Calculated properties

monoclinic Lu$_3$H$_3$I$_2$ClBr$_3$ in Cm, #8 | PET-OMat-S+D3(BJ) (machine-learned potential) (remark: without LO-TO splitting) | highest Γ-point phonon frequency: 1185 cm⁻¹
monoclinic K$_2$AuCoO$_4$ in Pm, #6 | HSE06 hybrid DFT | calculated E$_{gap}$: 3.97 eV
Pd3Se2 in R32, at 2.5 GPa | r2SCAN meta-GGA | volume change: -2.358 %
MgPd2Ag in C2/m | HSE06 hybrid DFT | average volume per atom: 16.0 Å³ per atom
monoclinic strontium phosphide in C2/m, #12 | r2SCAN+D4 | average volume per atom: 32.4 Å³ per atom
cubic SrCaAlNbO$_6$ in F-43m, #216 | DFT (PBEsol) | enthalpy of formation: -3.07 eV/atom
tetragonal PdNi$_2$Tl in P4/mmm, #123 | r2SCAN meta-GGA | average volume per atom: 14.4 Å³ per atom
monoclinic Ag$_3$TiF$_7$ in Cm, #8 | r2SCAN meta-GGA | min. optical phonon freq. at Γ (imag. as negative): 34.00 cm⁻¹ | average high-frequency dielectric constant: 3.365 | orientationally averaged refractive index in the long-wavelength limit: 1.834
cubic ordered AgI$_{0.25}$Cl$_{0.75}$ in Pm-3m, #221 | vdW-DF3-opt2 | hole eff. mass (directional harmonic avg.): 0.452 mₑ | Voigt–Reuss–Hill shear modulus: 10.22 GPa | Hill Young's modulus E$_H$: 28.64 GPa | highest Γ-point phonon frequency of the simulation cell: 158.6 cm⁻¹ | formation energy referenced to the Fm-3m phases of AgCl and AgI: 17.65 meV per atom | Poisson's ratio (Voigt–Reuss–Hill average): 0.402
orthorhombic iodine trifluoride in Cmc2$_1$, #36 | HSE06+D3(BJ) | min. optical phonon freq. at Γ (imag. as negative): 35.67 cm⁻¹
NiAs-type niobium monosulfide, -2% uniaxial strain along [1-100] | r2SCAN meta-GGA (remark: without LO-TO splitting) | highest Γ-point phonon frequency: 381 cm⁻¹
1T-HfSe2 in P-3m1 | HSEsol | calculated E$_{gap}$: 1.09 eV [experiment: band gap = 1.13 eV (n-type)]
tetragonal HgGaS$_2$ in I4/mcm, #140 | LAK | near-Fermi-level density of states (DOS, window half-width ≈ 0.2 eV): 0.279 states/eV per atom
rhombohedral YTlS$_2$ in R-3m, #166, on the lattice of YTlSe2 | HISS | calculated E$_{gap}$: 2.30 eV
MgCdZnS3 in P1 | MACE-MPA-0+D3(BJ) (machine-learned potential) (remark: without LO-TO splitting) | highest Γ-point phonon frequency: 351 cm⁻¹
tetragonal Sc$_3$AgIn$_2$ in P4/mmm, #123 | N12 | near-Fermi-level density of states (DOS, window half-width ≈ 0.2 eV): 0.878 states/eV per atom
cubic MnRhPtGa in F-43m, #216 | PBEsol+DMFT | highest long-lived on-site d-electron moment in the paramagnetic (PM) phase: 3.916 μ_B | largest instantaneous d-shell magnetic moment: 4.020 μ_B
W2IrPt in Cmmm | DFT (PBEsol) | aggregate compressional wave velocity V$_P$: 5.354 km s⁻¹ | polycrystalline shear wave velocity: 3.030 km s⁻¹ | elastic Debye temperature θ$_D$: 407.9 K
monoclinic ZnAl$_2$ZrN$_4$ in Pm, #6 | r2SCAN meta-GGA (remark: doubtful) | hole eff. mass (directional harmonic avg.): 3.309 mₑ
monoclinic In$_3$Se$_2$S$_2$ in C2/m, #12, -1.5% biaxial strain in the (001) plane | r2SCAN meta-GGA | near-Fermi-level density of states (DOS, window half-width ≈ 0.2 eV): 0.183 states/eV per atom | ΔE vs. the undeformed cell: 3.656 meV per atom | mean in-plane stress σ$_∥$ (positive = tensile): -1.647 GPa
BaSr3Mg2Sb4 in Cm | r2SCAN meta-GGA | average high-frequency dielectric constant: 8.359 | orientationally averaged refractive index in the long-wavelength limit: 2.891
wurtzite cadmium telluride in P6$_3$mc, #186, +1.5% biaxial strain in the (11-20) plane | r2SCAN meta-GGA | ε$_{zz}$ (z normal to the (11-20) plane): -1.421 %
tetragonal WVPd$_4$ in P4/mmm, #123 | SOGGA | enthalpy of formation: -0.18 eV/atom
trigonal Ba$_3$SrTa$_2$O$_9$ in P-3m1, #164, -2% biaxial strain in the (0001) plane | DFT (PBEsol) | average volume per atom: 15.1 Å³ per atom [experiment: unstrained Ba3SrTa2O9 (P63/mmc): volume = 16.34 Å³/atom (diffraction)]
tetragonal LuZnNO in P4/mmm, #123 | DFT (PBEsol) (remark: without LO-TO splitting) | highest Γ-point phonon frequency: 564 cm⁻¹
rhombohedral KNbO3 in R3m, -0.75% uniaxial strain along [1-100] | TM | average volume per atom: 13.1 Å³ per atom [experiment: unstrained KNbO3 (P4mm): volume = 12.98 Å³/atom (diffraction)]
cubic VRhSb in F-43m, #216 | HSE06 hybrid DFT (remark: doubtful: the cells may be in different spin or electronic states, so their differences needn't come from the stated change; without LO-TO splitting) | highest Γ-point phonon frequency: 192 cm⁻¹
monoclinic TaAlSeCl$_4$ in C2, #5 | DFT (PBEsol) (remark: doubtful) | average high-frequency dielectric constant: 6.628 | orientationally averaged refractive index in the long-wavelength limit: 2.574
orthorhombic chromium monoboride in Cmcm, #63 | DFT (PBEsol) (remark: without LO-TO splitting) | highest Γ-point phonon frequency: 841 cm⁻¹
As2Se3 in R-3m, +3.6% biaxial strain in the (0001) plane, other dimensions held | r2SCAN+D3(BJ) | ΔE vs. the undeformed cell: 25.07 meV per atom | mean in-plane stress σ$_∥$ (positive = tensile): 4.558 GPa
hexagonal LaFCl$_2$ in P6$_3$/mmc, #194 | CAM-B3LYP | calculated direct band gap: 9.113 eV
rhombohedral CaSb$_2$SnO$_6$ in R3, #146, +0.75% shear strain between [1-100] and [0001] | rMS-RPBEl (remark: doubtful) | ΔE vs. the undeformed cell: 0.027 meV per atom | shear component of the stress tensor: 0.054 GPa